compound, symmetry, case, method, remark, result, expt.
Pd₅Co(1 0 0) slab, Cmmm, 7.6 Å thick film, DFT (PBEsol), -, net magnetization 0.66 Bohr magnetons per atom, -
In₅PAs₃Sb, C2, "Si atom occupying an As lattice site (SiAs) (site 2 of 3), 1/9 substitution", r2SCAN meta-GGA, -, substitutional energy 1.76 eV, -
CuO, I4/m, "(100) surface, 6.8 Å film", r2SCAN meta-GGA, -, avg. NN distance rNN 1.895 Å; z_max − z_min of the slab's atomic positions 5.057 Å; smallest interatomic separation 1.876 Å, -
CuSc₃Mg₃Ge₂(101̄0) slab, P6̄2m, 18.1 Å thick film, vdW-DF3-opt2, -, theoretical electronic band gap 0.00 eV, -
V3CrAl5, Imm2, -, DFT (PBEsol), -, net magnetization 0.09 Bohr magnetons per atom, -
AgAlO2, Pna21, "Pb substituting for Al, 1 in 8", r²SCAN+rVV10, -, theoretical maximum bandgap in the neighbourhood of the Fermi energy 1.322 eV; theoretical E_LUMO − E_HOMO 0.000 eV, undoped AgAlO2 (Pna21): band gap = 2.83 eV
α-Rb2Te, Pnma, -, DFT (PBEsol), -, volume 44.7 Å^3/atom, -
MoZr₂HfC₄, P1̄, "N atom occupying a C lattice site (NC) (next to 2 Hf, 1 Mo and 3 Zr), 1/16 substitution", HSE06 hybrid DFT, -, D(E) averaged from about 0.4 eV below to about 0.4 eV above EF 0.257 states/eV per atom, -
Ca3Cu7Ga2, C2/m, "Si substituting for Ga, 1 in 6", DFT (PBEsol), -, D(E) averaged from about 0.4 eV below to about 0.4 eV above EF 0.468 states/eV per atom, -
TiHfSi(1 0 1) slab, P4/nmm, 9.9 Å thick film, HSE06 hybrid DFT, -, D(E) averaged from about 0.2 eV below to about 0.2 eV above EF 0.686 states/eV per atom, -
CaNi4Al8, C2/m, -, r2SCAN meta-GGA, -, unit-cell edge length a 9.938 Å; unit-cell parameter b 8.559 Å; c 5.050 Å, -
Cu₂Ag, C2/m, "neutral Cu vacancy (VCu) (site 2 of 3), 36-atom supercell, Ag-rich conditions", PET-MAD-S 1.6 (machine-learned potential), -, defect formation energy 0.94 eV, -
LaCu2Zn2, I4/mmm, "neutral Zn vacancy, 25-atom cell, from the pure elements", PET-OMat-S (machine-learned potential), -, defect formation energy 1.11 eV, -
LaNa₃Cl₆(112̄0) slab, R3̄, 10.5 Å thick film, HISS, -, theoretical electronic band gap 6.36 eV, -
ordered Hf₀.₅Zr₀.₅Ga, Cc, "Pb atom occupying a Ga lattice site (PbGa) (next to 2 Ga, 3 Hf and 4 Zr), 1/16 substitution", HSE06 hybrid DFT, -, D(E) averaged from about 0.4 eV below to about 0.4 eV above EF 0.413 states/eV per atom, -
Ga5As4Sb, I-4m2, "(100) surface, 8.1 Å film", HISS, -, electron affinity (EA) 3.74 eV, -
W₂Nb₂S₅Se₃, P1, "Cl atom occupying a Se lattice site (ClSe) (site 1 of 3), 1/6 substitution", rVV10, -, D(E) averaged from about 0.4 eV below to about 0.4 eV above EF 0.448 states/eV per atom, -
Ge₂Sb₄SeTe₇, Pm, "neutral Se-on-Sb antisite (SeSb) (site 1 of 4), calculated in a cell of 28 atoms", DFT-LDA, -, theoretical E_LUMO − E_HOMO 0.000 eV, -
TlLa₅Se₄, I4/m, -, PET-MAD-S 1.6 (machine-learned potential), -, enthalpy of formation -1.91 eV atom⁻¹, -
PtRu, C2/m, "Zn atom occupying a Pt lattice site (ZnPt), 1/18 substitution", DFT (PBEsol), -, substitutional energy -0.65 eV, -
In₃Pd₄MgBa₂, P4̄m2, "neutral Pd vacancy (VPd) (site 1 of 3), calculated in a cell of 30 atoms", DFT (PBEsol), -, D(E) averaged from about 0.4 eV below to about 0.4 eV above EF 0.545 states/eV per atom, -
AlGa₄As₂Sb₃, Cm, "neutral Ga-on-Sb antisite (GaSb) (site 2 of 3), 30-atom cell, chemical potentials of the pure elements", BEEF-vdW, doubtful: it includes the strain energy of another functional's geometry, defect formation energy 1.00 eV, -
TiSrBaSe₄, P2₁/m, "Nb atom occupying a Ti lattice site (NbTi), 1/4 substitution", mBEEF, doubtful: it includes the strain energy of another functional's geometry, substitutional energy 1.90 eV, -
Al₂CuAgSe₄(1 0 0) slab, I4̄2m, 14.0 Å thick film, DFT-LDA, -, theoretical minimum direct band gap 0.567 eV, -